## LiBaBr₃ (#140)
r2SCAN+rVV10 results
formation energy: -2.2 eV atom⁻¹

## Lu₃O₄Cl (#166)
hybrid DFT (HSE06) results
calculated E_g: 5.8 eV

## RbHgF₃ (#123)
hybrid DFT (HSE06) results
net magnetization: 0.0 Bohr magnetons per atom

## Gd2NH2F (P-3m1)
DFT (r2SCAN) results
volume: 11 Å³/atom

## Th3P4-type Pa₃As₄
DFT (r2SCAN) results
largest site-resolved magnetic moment: 0.73 Bohr magnetons
volume magnetization μ_0M: 0.21 T
Fermi-level spin polarization magnitude: 87 %

## rubidium perchlorate (#52)
DFT (r2SCAN) results
net magnetization: 0.0 Bohr magnetons per atom

## LiPbF₃ (#63)
r2SCAN+rVV10 results
D_calc: 7.13 g cm⁻³
decomposition energy (negative if stable): 82 meV per atom
cohesive energy (E_coh): 4.23 eV atom⁻¹

## Hf₂F (#166)
r2SCAN+rVV10 results
calculated E_g: 0.0 eV

## burnt lime (#221)
hybrid DFT (HSE06) results
calculated E_g: 4.5 eV
experimental value: CaO (Fm-3m): band gap 7.0 eV

## TaBS4 (I222)
hybrid DFT (HSE06) results
calculated E_g: 2.4 eV

## spinel CuCr₂Te₄
r2SCAN+rVV10 results
volume: 25 Å³/atom

## Ca₄FeO₅ (#12), element: Fe
PBEsol+U+V (U and V by linear response) results
DFT+U+V bandgap E_g (PBEsol functional): 3.74 eV

## LuCuMgTe₃ (#160)
DFT (r2SCAN) results
D_calc: 6.51 g cm⁻³
decomposition energy (negative if stable): 83 meV per atom
cohesive energy (E_coh): 3.73 eV atom⁻¹

## Mn4Al5Cr3O16 (P2)
r2SCAN+U results
D_calc: 4.46 g cm⁻³

## Tl₂Cu₂GeTe₄ (#42)
HSEsol results
calculated E_g: 0.6 eV

## CuBeS₂ (#122)
r2SCAN+rVV10 results
formation energy: -0.7 eV atom⁻¹

## HfNi₃Ga₂ (#164)
DFT-PBE results
volume: 14 Å³/atom

## Cs₂ZnSiS₄ (#44)
hybrid DFT (HSE06) results
calculated E_g: 4.4 eV

## LiAuCl2 (P2/c)
DFT (r2SCAN) results
D_calc: 5.40 g cm⁻³
decomposition energy (negative if stable): 28 meV per atom
cohesive energy (E_coh): 3.07 eV atom⁻¹

## LiCrVF₆ (#163)
DFT (r2SCAN) results
calculated E_g: 0.7 eV

## nickel(IV) fluoride (#12)
DFT (r2SCAN) results
largest site-resolved magnetic moment: 1.07 Bohr magnetons
volume magnetization μ_0M: 0.21 T
Fermi-level spin polarization magnitude: 100 %
energy change from FM to the most stable non-FM ordering: 1 meV per magnetic atom

## Na₄Mg₃Nb₂O₁₀ (#1)
DFT (r2SCAN) results
net magnetization: 0.0 Bohr magnetons per atom

## Mn₃Ni₄Be₂Bi (#129)
r2SCAN+rVV10 results
D_calc: 8.01 g cm⁻³
cohesive energy (E_coh): 4.28 eV atom⁻¹
DOS at the Fermi level: 0.32 per eV per atom

## Cs₂CuSb (#63)
HSEsol results
D_calc: 4.38 g cm⁻³
decomposition energy (negative if stable): 124 meV per atom